Crystal	Space group	System	Functional	Remark	Result	observed
Au₆CrPd₅	Immm, no. 71	-	r2SCAN	not the ground state	unit-cell edge length a 4.035 Å; cell parameter along the b axis 7.973 Å; length of lattice vector c 12.07 Å; mass density 15.11 g/cm^3; average nearest-neighbor distance 2.811 Å; shortest nearest-neighbor distance 2.798 Å	-
MgLa3AlS7	P63	Cl substituting for S (site 3 of 3), 1 in 14	r2SCAN	-	unit-cell edge length a 10.37 Å; length of lattice vector c 5.980 Å; mean nearest-neighbor distance dNN of the dopant site 2.323 Å; ΔV/V (per-atom volumes) -0.120 %	-
IrRh2Co4	C2/m	-	PBEsol	-	unit-cell edge length a 8.506 Å; cell parameter along the b axis 2.608 Å; length of lattice vector c 7.584 Å	-
Al₁₇Si₃₆SnSr₁₈	R3m, no. 160	-	r2SCAN	-	unit-cell edge length a 12.39 Å; length of lattice vector c 37.36 Å	-
Ge₂NbSi₄W₂	Fmm2, no. 42	-	r2SCAN	-	unit-cell edge length a 4.615 Å; cell parameter along the b axis 4.616 Å; length of lattice vector c 24.20 Å	-
bixbyite indium oxide	Ia3̄, no. 206	Sb at the In position (site 1 of 2), 1 in every 16 substituted	r2SCAN	-	unit-cell edge length a 10.20 Å; avg. dopant–NN distance (6 neighbors) 2.238 Å; ΔV/V (per-atom volumes) 1.216 %	-
InPt₆W	P4/mmm, no. 123	Cd at the In position, 1 in every 4 substituted	r2SCAN	-	unit-cell edge length a 3.966 Å; length of lattice vector c 8.004 Å; avg. dopant–NN distance (12 neighbors) 2.872 Å; ΔV/V (per-atom volumes) -0.150 %	-
V5MoFe2	I4/mmm	-	r2SCAN	-	unit-cell edge length a 5.866 Å; length of lattice vector c 5.844 Å	-
double perovskite La₂O₆PtZn	-	-	r2SCAN	-	unit-cell edge length a 5.590 Å; cell parameter along the b axis 5.701 Å; length of lattice vector c 9.700 Å; mass density 8.336 g/cm^3; average nearest-neighbor distance 2.108 Å; cell angle beta (conventional cell) 125.2 °	a = 5.594, b = 5.688 Å (X-ray powder Rietveld, on the paper's own axes)
zeta′-Au₅Sn	-	Pb at the Sn position, 1 in every 4 substituted	r2SCAN	doubtful: the k-mesh, or the interpolation on it, may be too coarse	unit-cell edge length a 5.183 Å; length of lattice vector c 14.42 Å	-
MnRh2Al	Fm-3m	-	PBEsol	-	unit-cell edge length a 5.958 Å	a = 6.022 Å (L2_1 Heusler)
Ga4P3As	Cmc21	-	r2SCAN	-	unit-cell edge length a 7.759 Å; cell parameter along the b axis 13.44 Å; length of lattice vector c 6.396 Å	-
α-SnF2	C2/c	Ge substituting for Sn (3-fold site), 6.25% Ge	HSE06	-	unit-cell edge length a 13.71 Å; cell parameter along the b axis 5.144 Å; length of lattice vector c 14.05 Å; avg. dopant–NN distance (3 neighbors) 1.879 Å; ΔV/V (per-atom volumes) 0.151 %	-
P2S5	C2/c	As substituting for S (site 2 of 3), 1 in 40	HSE06+D3	-	unit-cell edge length a 12.65 Å; cell parameter along the b axis 6.602 Å; length of lattice vector c 9.705 Å; mean nearest-neighbor distance dNN of the dopant site 2.250 Å; ΔV/V (per-atom volumes) 1.707 %	-
In₂RhS₄	Imma, no. 74	Cl at the S position (next to 3 In and 1 Rh), 1 in every 16 substituted	r2SCAN	-	unit-cell edge length a 7.421 Å; cell parameter along the b axis 7.746 Å; length of lattice vector c 10.45 Å; avg. dopant–NN distance (4 neighbors) 2.897 Å; ΔV/V (per-atom volumes) 0.789 %	-
lithium azide	R3̄m, no. 166	C at the N position (1-fold site), 1 in every 24 substituted	r2SCAN	-	unit-cell edge length a 3.218 Å; length of lattice vector c 14.44 Å; mean nearest-neighbor distance dNN of the dopant site 1.211 Å; ΔV/V (per-atom volumes) -0.019 %	-
Hg₄Se₅Zn	I4̄m2, no. 119	Cd at the Zn position, 1 in every 5 substituted	r2SCAN	-	unit-cell edge length a 4.293 Å; length of lattice vector c 30.73 Å; avg. dopant–NN distance (4 neighbors) 2.672 Å; ΔV/V (per-atom volumes) 0.912 %	-
RhPd2Cu5	Fmmm	Pt substituting for Rh, 1 in 4	r2SCAN	-	unit-cell edge length a 5.399 Å; cell parameter along the b axis 5.398 Å; length of lattice vector c 14.03 Å; avg. dopant–NN distance (12 neighbors) 2.613 Å; ΔV/V (per-atom volumes) 0.349 %	-
stannite copper cadmium tin sulfide	-	vanadium at the Sn position, 1 in every 4 substituted	r2SCAN	-	unit-cell edge length a 5.562 Å; length of lattice vector c 10.77 Å; avg. dopant–NN distance (4 neighbors) 2.260 Å; ΔV/V (per-atom volumes) -1.848 %	-
GaNi₂SbZr₂	I4̄2d, no. 122	-	r2SCAN	-	unit-cell edge length a 6.004 Å; length of lattice vector c 11.99 Å; mass density 7.553 g/cm^3; average nearest-neighbor distance 2.564 Å; shortest nearest-neighbor distance 2.547 Å	-
Br₂IZr	Ama2, no. 40	Cl at the I position, 1 in every 8 substituted	r²SCAN+D3(BJ)	doubtful: the cells may differ in a second way, such as a distortion that only some of them made, so their differences needn't come from the stated change	unit-cell edge length a 6.344 Å; ΔV/V (per-atom volumes) -0.317 %	-
wurtzite ZnTe	P63mc	Au substituting for Zn, 1 in 18	r2SCAN	-	unit-cell edge length a 4.313 Å; length of lattice vector c 7.112 Å; avg. dopant–NN distance (4 neighbors) 2.710 Å; ΔV/V (per-atom volumes) 0.172 %	-
AsLa₂Se	Pmmn, no. 59	Ge at the As position, 1 in every 8 substituted	r2SCAN	-	unit-cell edge length a 4.358 Å; cell parameter along the b axis 6.156 Å; length of lattice vector c 8.731 Å; avg. dopant–NN distance (6 neighbors) 3.036 Å; ΔV/V (per-atom volumes) 0.457 %	-
In₃Pt₂	P3̄m1, no. 164	-	r2SCAN	-	unit-cell edge length a 4.578 Å; length of lattice vector c 5.545 Å	a = 4.53, c = 5.51 Å (D5_13)
In₂Pt	-	(101)-oriented film, thickness: approx. 11 Å	PBEsol	-	unit-cell edge length a 6.607 Å; cell parameter along the b axis 8.606 Å; average nearest-neighbor distance 2.746 Å; thickness between the outermost atoms 9.267 Å	-
C₆HfTa₅	P4/mmm, no. 123	Si at the C position (site 3 of 4), 1 in every 24 substituted	r2SCAN	-	unit-cell edge length a 3.195 Å; length of lattice vector c 13.55 Å; avg. dopant–NN distance (6 neighbors) 2.391 Å; ΔV/V (per-atom volumes) 2.044 %	-
GeHfMo	Pnma, no. 62	-	r2SCAN	-	unit-cell edge length a 6.985 Å; cell parameter along the b axis 3.529 Å; length of lattice vector c 8.312 Å; mass density 11.25 g/cm^3; average nearest-neighbor distance 2.624 Å; shortest nearest-neighbor distance 2.560 Å	-
AuGe₂LaPd	P4/nmm, no. 129	-	r2SCAN	-	unit-cell edge length a 4.439 Å; length of lattice vector c 10.23 Å; mass density 9.681 g/cm^3; average nearest-neighbor distance 2.685 Å; shortest nearest-neighbor distance 2.456 Å	-
Pb₅S₃Se₃Sn	Pmm2, no. 25	Cl at the S position (site 1 of 3), 1 in every 12 substituted	r2SCAN	-	unit-cell edge length a 4.287 Å; cell parameter along the b axis 6.089 Å; length of lattice vector c 12.85 Å; avg. dopant–NN distance (6 neighbors) 3.157 Å; ΔV/V (per-atom volumes) 0.248 %	-
Sc3In5	Cmmm	Al substituting for In (site 3 of 3), 1 in 20	r2SCAN	-	unit-cell edge length a 8.878 Å; cell parameter along the b axis 8.946 Å; length of lattice vector c 4.494 Å; avg. dopant–NN distance (12 neighbors) 3.126 Å; ΔV/V (per-atom volumes) -0.900 %	-
stannite copper zinc germanium sulfide	-	Sn at the Zn position, 1 in every 4 substituted	r2SCAN	-	unit-cell edge length a 5.365 Å; length of lattice vector c 10.58 Å; avg. dopant–NN distance (4 neighbors) 2.708 Å; ΔV/V (per-atom volumes) 2.770 %	-
GeC	P2/m	-	r²SCAN+D3(BJ)	-	unit-cell edge length a 5.784 Å; cell parameter along the b axis 3.292 Å; length of lattice vector c 6.795 Å	-